- B2AlP2As (P3m1): MACE-MPA-0 (machine-learned potential) formation energy -0.14 eV/atom
- GaSb3Se3Te3 (Cm): PBE+D3(BJ) formation energy -0.14 eV/atom
- Mg3Zn5O8 (Pm): vdW-DF2 energy relative to the C2 order 1.185 meV/atom
- ZrW2TiSi4 (Pmm2), pressure: 4 GPa: PBE density of states within about 0.2 eV of the Fermi level 0.397 states/eV per atom
- monoclinic HfO2 (P21/c): PBEsol formation energy -3.67 eV/atom; vs expt.: formation enthalpy -1145 kJ/mol (monoclinic)
- BaPbCu4O4 (I-4m2): PBEsol formation energy -1.01 eV/atom
- SnGe3O8 (C2/m): PBE lattice constant a 9.097 Å, lattice constant b 5.996 Å, lattice constant c 4.582 Å, density 6.173 g/cm³, mean distance to the nearest neighbour 1.924 Å, β of the conventional cell 90.76 °
- InBi (F-43m), +3% biaxial strain in the (110) plane: LDA volume 38.0 Å³/atom; vs expt.: unstrained InBi (P4/nmm): volume 29.88 Å³/atom (diffraction)
- Ca3SnI8 (P3m1): rev-vdW-DF2 (remark: doubtful) hole mass (harmonic mean over directions) 2.378 m_e
- RbNaH2O2 (Pm), (001) plane strained biaxially by +3%, remaining dimensions unchanged: SevenNet-0 (machine-learned potential) (remark: without LO-TO splitting) highest zone-center phonon frequency 3760 cm-1
- GaS, two-dimensional (2D) nanosheet, +1.6% in-plane uniaxial strain perpendicular to the shortest lattice vector: HSE06@PBE theoretical band gap 3.14 eV
- SrPbHfTiO6 (I-4): LAK (remark: doubtful) mean electron effective mass 0.93 m_e
- PtNiTe2 (R3m), under biaxial strain of +0.8% in the (0001) plane: PET-OMAD-S (machine-learned potential) energy relative to the unstrained cell 1.375 meV/atom, mean in-plane stress, positive in tension 1.289 GPa
- Mn9InGa2 (P-62m): LDA density of states within about 0.4 eV of the Fermi level 1.183 states/eV per atom, spin polarisation near the Fermi level -11.01 %, largest spin moment on one atom 0.682 μB
- Ru5NiGe3Si3 (Imm2), under uniaxial strain of +2.4% in the [010] direction: PET-OMAD-S (machine-learned potential) energy relative to the unstrained cell 4.543 meV/atom, uniaxial stress, positive in tension 4.661 GPa
- Zn2SSe (P3m1): HSE06@PBE theoretical smallest direct gap 2.620 eV
- Ca4GeN4 (P21/c): r2SCAN theoretical smallest direct gap 1.840 eV
- MgHfTiO5 (Amm2), -3.6% uniaxial strain along [001]: PBEsol lattice constant a 10.24 Å, lattice constant b 3.912 Å, lattice constant c 9.621 Å, density 5.699 g/cm³, mean distance to the nearest neighbour 1.939 Å, shortest distance from Hf to its first shell of neighbours 1.948 Å
- HfSSe (P3m1), under uniaxial strain of +3% in the [0001] direction: optB88-vdW energy relative to the unstrained cell 2.240 meV/atom, uniaxial stress, positive in tension 0.901 GPa
- YPaO4 (I41/amd), under biaxial strain of +4.5% in the (001) plane: r2SCAN theoretical smallest direct gap 2.892 eV
- VTe2, two-dimensional (2D) nanosheet: PBEsol largest spin moment on one atom 0.922 μB
- CdI2-type MgI2 (P-3m1), -1.2% biaxial strain in the (0001) plane: PBE+D3(BJ) (remark: without LO-TO splitting) highest zone-center phonon frequency 274 cm-1
- WPI (P-6m2), at 2 GPa: PBE+D3(BJ) change in volume -2.268 %
- tetragonal ZrAl3, pressure: 10 GPa: EAM (force field) volume 16.7 Å³/atom; vs expt.: ZrAl3 (I4/mmm) at ambient pressure: volume 17.34 Å³/atom (diffraction)